First-principles data

According to PBE0, MgZnO₂ (magnesium zinc oxide) (P-3m1) has a theoretical smallest direct gap of 4.444 eV. As measured, MgZnO2 (alloy, P63mc) has a band gap of 4.5 eV (film).
At the SCAN0 level, Mg₄ZnS₃Se₂ (R3m) ((0001) plane strained biaxially by -1%) shows a theoretical smallest direct gap of 4.295 eV.
According to r²SCAN50, 2H-barium nickelate ((0001) plane strained biaxially by +1%) has a theoretical smallest direct gap of 6.176 eV.
According to r²SCAN0, post-perovskite calcium stannate (+2% [100] uniaxial strain) has a theoretical smallest direct gap of 5.267 eV.
According to LDA, CsAsN₂ (Fd-3m) has a theoretical smallest direct gap of 0.291 eV.
At the B1WC level, CaPbHf₂O₆ (calcium lead hafnium oxide) (Imm2) ((100) plane strained biaxially by +2%) shows a theoretical smallest direct gap of 4.490 eV.
At the SCAN0 level, InAl₂NAs₂ (P3m1) ((0001) plane strained biaxially by +3%) shows a theoretical smallest direct gap of 1.028 eV, an energy relative to the unstrained cell of 19.78 meV/atom and a mean in-plane stress, positive in tension of 5.534 GPa.
At the vdW-DF2 level, KGaSnS4 (I-4) shows a theoretical smallest direct gap of 1.955 eV. In the lab, KGaSnS4 (cubic, Pa-3) shows a band gap of 2.1 eV.
According to HISS+SOC, Cd3PbSTe3 (P3m1) has a theoretical smallest direct gap of 1.038 eV and a hole mass (harmonic mean over directions) of 0.323 m_e.
According to HSE06, Ca₂Nb₂O₇ (calcium pyroniobate) (Cmc2₁) has a theoretical smallest direct gap of 4.775 eV.
At the HSE06 level, ScGaAlN₃ (scandium gallium aluminum nitride) (I4mm) shows a theoretical smallest direct gap of 1.976 eV.
According to HSE06, RbZnAs (rubidium zinc arsenide) (P-6m2) (at the lattice parameters of KZnAs) has a theoretical smallest direct gap of 1.275 eV.